DFT results

Q: What does HSE06 hybrid DFT give for Bi1 Ge1 Sb1 Te4 [R3m] (remark: doubtful: the step to a band edge, which was taken from another method's bands, may not hold here)?
A: The computed band gap is 0.36 eV.
When Bi1 Ge1 Sb1 Te4 (trigonal, R-3m) is measured, the band gap is 0.2 eV.

Task: estimate the HSE06@PBE result for I6 Pt1 Rb1 Tl1 [F-43m] (lattice parameters set to RbKPtI6 values).
Answer: computed band gap 0.94 eV

Q: What does GW (G0W0 from PBE) give for Al2 As1 P1 [P3m1] (-0.8% [0001] uniaxial strain)?
A: The computed band gap is 2.40 eV.

Q: What does GW (G0W0 from PBE) give for h-BN [P6_3/mmc] (at p = 3 GPa)?
A: The computed band gap is 4.71 eV.
In the lab, BN (hexagonal, P63/mmc) at ambient pressure shows a band gap of 6.4 eV (approximate).

Task: estimate the DFT (PBEsol) result for Al2 Ga1 O6 Sc1 [R3] (+4.5% equibiaxial strain in (0001), other strain components zero).
Answer: computed band gap 3.21 eV

Q: What does HSE06@PBE give for Ge1 Hf1 O8 Si2 [Pmmm]?
A: The computed band gap is 3.66 eV.

Task: estimate the PBEsol+D3 result for S1 Se1 Sn1 [P3m1] (uniaxially strained by +2.4% along [1-100], zero transverse strain).
Answer: computed band gap 0.49 eV
In experiments on S1 Se1 Sn1 (alloy, P-3m1), the band gap is 1.59 eV (nanostructure, diffuse reflectance).

Task: estimate the PBE0 result for Ga1 S1 [P-6m2] (+1.5% (0001) biaxial strain).
Answer: computed band gap 2.78 eV
Experiment gives unstrained Ga1 S1 (β) a band gap of 2.5 eV (indirect).

Task: estimate the PBEsol0 result for Cd3 Mg1 O6 Zn2 [Cm].
Answer: computed band gap 2.34 eV

Q: What does DFT (PBEsol) give for Ge4 Hf1 O16 Si2 Sn1 [Cm] (-2% (100) biaxial strain)?
A: The computed band gap is 2.47 eV.

Q: What does DFT (PBE) give for Fe6 Ga4 Li1 [R-3m] (-1.5% (0001) biaxial strain)?
A: The computed band gap is 0.00 eV.

Task: estimate the DFT (PBEsol) result for GeSi15 [Amm2] (+1.5% biaxial strain in the (010) plane, other dimensions held).
Answer: computed band gap 0.44 eV

Q: What does GW (G0W0 from PBE) give for Ge1 O4 Ti1 [P-4m2]?
A: The computed band gap is 3.27 eV.

Q: What does DFT-LDA give for Nb1 S1 Se1 [R3m] (lattice parameters set to MoSSe values)?
A: The computed band gap is 0.00 eV.

Q: What does optB88-vdW give for O4 Pt1 Rh1 [Pmmm] (-1.2% (001) biaxial strain)?
A: The computed band gap is 0.00 eV.

Q: What does rVV10 give for C14 TiCr2 [P6_3/mmc]?
A: The computed band gap is 0.00 eV.

Task: estimate the DFT (PBE) result for Li2O [Fm-3m] (-0.8% biaxial strain in the (111) plane).
Answer: computed band gap 5.00 eV
When unstrained Li2O (Fm-3m) is measured, the band gap is 8.0 eV.

Q: What does r2SCAN meta-GGA give for ilmenite-type ZnGeO3?
A: The computed band gap is 3.12 eV.

Q: What does HSE06@PBE give for zinc-blende SiGe [F-43m] ([110]–[001] shear strain: +1.12%)?
A: The computed band gap is 1.03 eV.
As measured, Si0.5Ge0.5 (alloy, amorphous) has an optical gap of 1.43 eV (film, hydrogenated a-Si,Ge:H, about 50 at.% Ge, magnetron sputtered, Tauc plot).

Task: estimate the HSE06@PBE result for Li2 Nb1 O6 Ta1 [C2/m].
Answer: computed band gap 5.75 eV

Task: estimate the PW91 result for Hf1 Se10 Ti4 [P-3m1] (+2.4% equibiaxial strain in (0001), other strain components zero).
Answer: computed band gap 0.00 eV

Task: estimate the SCAN result for α-cristobalite SiO2 [P43212].
Answer: computed band gap 6.09 eV
As measured, SiO2 (quartz, P3121) has a band gap of 9.0 eV (approximate).

Task: estimate the WC result for BaSrV2O6 [P4/mmm].
Answer: computed band gap 0.00 eV

Q: What does r²SCAN+rVV10 give for Nb1 Se4 W1 [P-6m2] (-3% [1-100] uniaxial strain)?
A: The computed band gap is 0.00 eV.

Q: What does HSE06@PBE give for Ga4 S2 Se1 Te1 [P3m1] (+1.5% (0001) biaxial strain)?
A: The computed band gap is 0.86 eV.

Q: What does B3LYP give for Al1 In5 N6 [Pmm2]?
A: The computed band gap is 1.22 eV.

Q: What does SCAN give for InFeO3 [P63/mmc] (-3% biaxial strain in the (0001) plane)?
A: The computed band gap is 0.00 eV.

Q: What does DFT (PBE) give for Al2 Bi1 O6 Ti1 [R3] (lattice parameters set to TiBiFe2O6 values)?
A: The computed band gap is 0.00 eV.

Q: What does HSE06@PBE give for normal spinel Mg2SnO4?
A: The computed band gap is 3.53 eV.

Task: estimate the DFT-LDA result for GeSn2C3 [P3m1] (at 6 GPa).
Answer: computed band gap 0.00 eV

Q: What does DFT (PBEsol) give for Cu5 Na3 O4 [Cm] (-2.4% (001) biaxial strain)?
A: The computed band gap is 0.81 eV.

Task: estimate the HSE06@PBE result for laffittite (AgHgAsS3) (-0.5% (001) biaxial strain).
Answer: computed band gap 2.03 eV
As measured, unstrained AgHgAsS3 (Cc) has an optical gap of 1.9 eV (at an unstated temperature).